* tetragonal LaMg8 [I4/mmm]: r2SCAN E_f -0.03 eV atom⁻¹
* hexagonal Hf3S4 [P63/mmc]: r2SCAN (remark: the magnetic order is undecided) net spin moment 0.00 μ_B/atom
* orthorhombic Hg(NO3)I [Pnma]: r2SCAN+D4 ρ_calc 5.27 g/cm^3, energy above the convex hull of competing phases -16 meV atom⁻¹
* tetragonal Ba5Ta6O18 [P4/mmm]: r2SCAN E_f -3.19 eV atom⁻¹
* NaCl-type ScSb: r2SCAN+rVV10 B0 73 GPa [observed: bulk modulus = 58 GPa (powder, synchrotron X-ray diffraction under pressure)]
* orthorhombic Cs3In2Sb3 [Cmcm]: r2SCAN net spin moment 0.00 μ_B/atom
* epsilon-Bi2O3 [Pccn], ion: Cu, by: interstitial, directions: 1: a search for hops corrected in HSE06 (with a learned potential, which alone relaxed some or all structures) (remark: here with no correction for the supercell's size) HSE06-calculated migration energy Em of Cu_i along the easiest route 0.44 eV
* BaReO3 [P63/mmc], (10-11) surface: r2SCAN (remark: may be polar) surface formation energy 1.22 J/m2
* orthorhombic NbMoGe2Sb2 [Pmma]: r2SCAN average volume per atom 18.7 Å³/atom
* hexagonal LaNi4Ru [P-62m]: r2SCAN ρ_calc 8.94 g/cm^3, cohesive energy 4.96 eV atom⁻¹, DOS at the Fermi level 1.007 per eV per atom
* Nb4CuC3Bi [P3m1], (0001) surface: the study of adsorption in HSE06+D4 (starting from r2SCAN's structures) energy of adsorption of hydrogen from D4-corrected HSE06 -0.52 eV
* cubic ScHfOs2(310) surface [Fm-3m]: PBEsol surface formation energy 2.90 J/m2
* tetragonal MgScInS4 [P4122]: r2SCAN+rVV10 average volume per atom 21.9 Å³/atom
* tetragonal Hf9Ge5 [I4/mcm], spin-paired calculation: r2SCAN ρ_calc 12.20 g/cm^3, cohesive energy 6.17 eV atom⁻¹, DOS at the Fermi level 0.676 per eV per atom
* FeCoAl2 [P4/mmm], (111) surface, slab: large: RPBE ΔE_C (RPBE) 1.76 eV, ΔE_O (RPBE) -0.76 eV, carbon adsorption energy minus oxygen adsorption energy calculated with the RPBE functional 2.51 eV
* ZrGeTe [P4/nmm], no spin: r2SCAN ρ_calc 6.76 g/cm^3, cohesive energy 4.84 eV atom⁻¹, DOS at the Fermi level 0.216 per eV per atom [observed: ZrGeTe (tetragonal, P4/nmm): density = 7.51 g/cm³ (directly measured, not X-ray)]
* tetragonal Cr2RhO6 [P42/mnm]: r2SCAN E_f -1.78 eV atom⁻¹
* orthorhombic ZrTa2C [Cmmm]: r2SCAN shear modulus 52 GPa, Young's modulus E 142 GPa
* Al2CS [Pmc21]: derived from r2SCAN, and from the RPA on the lowest face (on RPBE's orbitals, with r2SCAN's relaxation) Griffith critical stress intensity factor from the random-phase approximation 0.51 MPa √m
* monoclinic GaTe [C2/m]: HSE06 calculated band gap 1.86 eV [observed: band gap = 1.65 eV (room-temperature photoluminescence peak)]
* tetragonal LiBaAgTe2 [I-4m2], neutral missing tellurium atom (V_Te), Te-rich chemical potentials: r2SCAN+rVV10 defect formation energy 2.74 eV
* tetragonal Ta2Co2AlSb(111) surface [I-42d], spin-paired calculation: r2SCAN+rVV10 (remark: may be polar) surface formation energy 2.77 J/m2
* tetragonal Mn2Co2NiRhSn2 [P-4m2], neutral missing cobalt atom (V_Co): r2SCAN vacancy-induced Δμ_tot -2.52 Bohr magnetons
* rhombohedral Na2Li6Ti12B32Cl(0001) surface [R-3m]: r2SCAN surface formation energy 0.18 J/m2